First-principles data

DFT-r2SCAN run on C2LaW (space group Cmcm) finished: volume = 16.2 Å³/atom
r2SCAN+rVV10 run on K2AgVS4 (space group Fddd) finished: volume = 25.8 Å³/atom; vs measured: volume = 26.18 Å³/atom (diffraction)
r2SCAN+U fit to orders, Monte Carlo run on CoMnFeF6 (space group Cm), transition: Curie finished: Curie temperature by the fit to orders = 38 K
DFT-r2SCAN run on Sb2TlZn2 (space group I4/mmm) finished: volume = 26.5 Å³/atom
DFT-r2SCAN run on CsSbCl6 (space group R-3m) finished: electronic permittivity by r2SCAN = 3.00
r2SCAN+rVV10 run on SbSeTh (space group P4/nmm) finished: volume = 26.6 Å³/atom
HSE06, on r2SCAN+rVV10's cells run on anticotunnite Cs2Se finished: HSE06 gap's slope with pressure = 222.6 meV per GPa
DFT-PBE run on rutile O2Ti finished: bulk modulus = 208 GPa; vs measured: bulk modulus = 210 GPa (rutile, 298 K)
DFT-r2SCAN run on Al2MoTi3 (space group I4/mmm) finished: net moment = 0.00 μB/atom
r2SCAN+rVV10 run on scheelite-type O4PbW finished: calculated least direct gap = 3.67 eV; vs measured: band gap = 3.9 eV (scheelite)
DFT-r2SCAN run on KNp2Se6 (space group Immm) finished: density = 6.35 g/cm³, energy above competing phases = -37 meV/atom, cohesive energy = 4.19 eV/atom, states at Fermi level = 0.39 per eV per atom
DFT-r2SCAN run on Li2DyPb (space group Fm-3m) finished: energy of formation = -0.35 eV/atom
r2SCAN+U+rVV10 run on AsClMn2 (space group P-3m1) finished: largest atomic moment = 4.50 μB, magnetisation = 0.00 T, lead of parallel spins over the best other order = -192.8 meV per magnetic atom
r2SCAN+rVV10 run on BiClH2Na6 (space group Pmn2_1) finished: density = 3.11 g/cm³, energy above competing phases = 52 meV/atom, cohesive energy = 2.23 eV/atom
scattering in proportion to the density of states in r2SCAN with spin-orbit coupling run on LiPbRhZr (space group F-43m), temperature: 300, doping: 20 finished: Seebeck coefficient with 10²⁰ electrons per cm³ at 300 K, with scattering in proportion to the density of states = -288 μV/K, Seebeck coefficient with 10²⁰ holes per cm³ at 300 K, with scattering in proportion to the density of states = 206 μV/K
r2SCAN+U run on spinel CrGeLiO4 (space group Imma) finished: net moment = 0.00 μB/atom
r2SCAN+rVV10 run on rock-salt MnTe (space group Fm-3m) finished: volume = 24.3 Å³/atom; vs measured: volume = 26.73 Å³/atom (diffraction)
DFT-r2SCAN run on Li7Fe2O2Cl9 (space group Immm) finished: largest atomic moment = 3.69 μB, magnetisation = 0.00 T, lead of parallel spins over the best other order = -224 meV per magnetic atom
r2SCAN+U run on Co3O6Sr (space group C2) finished: net moment = 0.00 μB/atom
DFT-PBE run on CrB-type ScSi (space group Cmcm), no spin finished: shear modulus = 70 GPa, Young's modulus = 172 GPa
r2SCAN+rVV10 run on Be3P2 (space group P4_2/nmc) finished: density = 2.25 g/cm³, energy above competing phases = -89 meV/atom, cohesive energy = 4.08 eV/atom; vs measured: Be3P2 (α, Ia-3): density = 2.25 g/cm³
DFT-r2SCAN run on Ba2GdCu4O8 (space group Cmmm) finished: density = 6.66 g/cm³, energy above competing phases = -6 meV/atom, cohesive energy = 4.97 eV/atom, states at Fermi level = 0.22 per eV per atom
DFT-r2SCAN run on BBa2NbO6 (space group R3m) finished: density = 5.47 g/cm³, energy above competing phases = 112 meV/atom, cohesive energy = 6.36 eV/atom
DFT-r2SCAN run on Ba2SrTeO6 (space group R-3) finished: energy of formation = -2.56 eV/atom
DFT-PBE run on Mg2Co3Cu (space group P63/mmc) finished: largest atomic moment = 1.41 μB, magnetisation = 0.56 T, size of the spin polarisation at Fermi level = 49 %, lead of parallel spins over the best other order = 6 meV per magnetic atom
DFT-HSE06 run on F2LiNa (space group P-3m1) finished: calculated least direct gap = 9.47 eV
r2SCAN+U run on HMn2O4 (space group Pm) finished: shear modulus = 95 GPa, Young's modulus = 232 GPa
r2SCAN+U run on Sr2Co2O5 (space group I-42m) finished: energy of formation = -2.05 eV/atom
DFT-r2SCAN run on CuPt2Ta (space group I4/mmm) finished: volume = 14.8 Å³/atom
DFT-r2SCAN run on NbO6OsSr (space group P312) finished: largest atomic moment = 1.39 μB, magnetisation = 0.00 T, lead of parallel spins over the best other order = -8 meV per magnetic atom
DFT-r2SCAN run on NaO6Os2 (space group Fm-3m) finished: net moment = 0.00 μB/atom
r2SCAN+rVV10 run on Br2OV (space group Immm) finished: density = 4.54 g/cm³, energy above competing phases = 29 meV/atom, cohesive energy = 4.30 eV/atom